{"compound": "C8H6I4", "space_group": "P-1", "system": "at 3 gigapascals", "method": "DD-r²SCANH", "theoretical bandgap energy [eV]": 3.52}
{"compound": "Cr3Mo3Si2", "space_group": "R-3", "system": "at 5 GPa", "method": "BLYP", "theoretical bandgap energy [eV]": 0.00}
{"compound": "Sr2YBiO2Te3", "space_group": "Cm", "system": "+1.2% biaxial strain in the (001) plane", "method": "HSE06", "theoretical bandgap energy [eV]": 2.48}
{"compound": "PdCo2Si4", "space_group": "R-3m", "method": "PBEsol", "theoretical bandgap energy [eV]": 0.00}
{"compound": "Al3In4NP6", "space_group": "R3m", "method": "PBEsol", "theoretical bandgap energy [eV]": 0.00}
{"compound": "Ga4Ru3Mn", "space_group": "P4/mmm", "system": "fixed MnFe3Ga4 cell", "method": "rMS-RPBEl", "theoretical bandgap energy [eV]": 0.00}
{"compound": "NiMo8", "space_group": "I4/mmm", "system": "fixed V8Ni cell", "method": "PBEsol", "theoretical bandgap energy [eV]": 0.00}
{"compound": "CaF2", "space_group": "P42/mnm", "method": "HSE06", "theoretical bandgap energy [eV]": 8.92, "observed": "CaF2 (Fm-3m): band gap 11.92 eV"}
{"compound": "SnCu5", "space_group": "Cmmm", "system": "fixed Ni5Sn cell", "method": "PBEsol", "theoretical bandgap energy [eV]": 0.00, "observed": "unstrained SnCu5 (phase not stated): band gap 0 eV (metallic, no gap)"}
{"compound": "Fe2CuAuO4", "space_group": "P-6m2", "system": "+2.4% (0001) biaxial strain", "method": "HSE06", "theoretical bandgap energy [eV]": 1.16}
{"compound": "Zn3As2", "space_group": "R-3c", "method": "r2SCAN", "theoretical bandgap energy [eV]": 0.00, "observed": "Zn3As2 (I41/acd): band gap 1.0 eV"}
{"compound": "GaRu3", "space_group": "Pm-3m", "method": "LDA", "theoretical bandgap energy [eV]": 0.00}
{"compound": "Ge2Sn4Se5Te", "space_group": "P3m1", "method": "GW (G0W0 from HSE06)", "theoretical bandgap energy [eV]": 0.49}
{"compound": "C6H6Al2F2O4", "space_group": "P-1", "method": "rVV10", "theoretical bandgap energy [eV]": 3.32}
{"compound": "In2Ta2O2BrCl7", "space_group": "P1", "method": "HSE06", "theoretical bandgap energy [eV]": 2.05}
{"compound": "C10H14O4Pt", "space_group": "P-1", "system": "-0.5% (001) biaxial strain", "method": "HSE06", "theoretical bandgap energy [eV]": 3.51}
{"compound": "In2Mg3O6", "space_group": "R3m", "method": "evGW@r²SCAN", "theoretical bandgap energy [eV]": 3.62}
{"compound": "CoPSe", "space_group": "P21/c", "system": "+2.4% biaxial strain in the (100) plane, other dimensions held", "method": "HSE06", "remark": "doubtful: the step to a band edge, which was taken from another method's bands, may not hold here", "theoretical bandgap energy [eV]": 0.81}
{"compound": "WVNb2", "space_group": "P4/mmm", "method": "HSE06", "theoretical bandgap energy [eV]": 0.00}
{"compound": "In2KTlO2", "space_group": "Cm", "system": "at 2 gigapascals", "method": "MGGAC", "theoretical bandgap energy [eV]": 0.00}
{"compound": "LaSH", "space_group": "P-6m2", "method": "GW (G0W0 from HSE06)", "theoretical bandgap energy [eV]": 3.40}
{"compound": "FeMn3Ge2F12", "space_group": "C2", "method": "PBE0", "theoretical bandgap energy [eV]": 4.67}
{"compound": "PdVS2", "space_group": "P-6m2", "method": "HSE06", "theoretical bandgap energy [eV]": 0.00}
{"compound": "Sn4SiGe3", "space_group": "R3m", "system": "under uniaxial strain of +1.5% in the [0001] direction, other dimensions fixed", "method": "optB88-vdW", "theoretical bandgap energy [eV]": 0.00}
{"compound": "OsO2F4", "space_group": "P6_1", "system": "+1% (0001) biaxial strain", "method": "DD-RSH-CAM", "theoretical bandgap energy [eV]": 6.13}
{"compound": "Al2Sc2Y3N7", "space_group": "I4/mmm", "method": "HSE06", "theoretical bandgap energy [eV]": 1.15}
{"compound": "SrTiF6", "space_group": "R-3m", "method": "HSE06", "theoretical bandgap energy [eV]": 6.56}
{"compound": "Al2Pt2Lu", "space_group": "P4/nmm", "system": "under uniaxial strain of +2% in the [110] direction, other dimensions fixed", "method": "PBEsol", "theoretical bandgap energy [eV]": 0.00}
{"compound": "NiS2", "space_group": "P63mc", "system": "-3.6% uniaxial strain along [11-20]", "method": "r2SCAN", "theoretical bandgap energy [eV]": 0.00, "observed": "unstrained NiS2 (Pa-3): band gap 0.27 eV"}
{"compound": "Lu2CCl2", "space_group": "R-3m", "system": "at 3 gigapascals", "method": "HSE06+D3", "theoretical bandgap energy [eV]": 1.69}
{"compound": "GaCuSiSe4", "space_group": "C2", "method": "B1WC", "theoretical bandgap energy [eV]": 2.56}
{"compound": "CuO2F", "space_group": "C222_1", "system": "fixed AuO2F cell", "method": "PBEsol+DMFT", "theoretical bandgap energy [eV]": 0.35}